HfTi4N5 (I4/mmm, tetragonal), [110] axis strained by +2.25%, remaining dimensions unchanged | DFT (r2SCAN) | N(E) within ~0.2 eV of EF 0.428 states/eV per atom | energy relative to the unstrained structure 8.609 meV/atom | σ_uniaxial (tensile > 0) 11.58 GPa
Sr3V2O8 (C2), +1.6% biaxial strain in the (001) plane | PET-OMAD-S+D3(BJ) (machine-learned potential) | V/N 14 Å3/atom [measured: unstrained Sr3V2O8 (R-3m): volume 14.10 Å³/atom (diffraction)]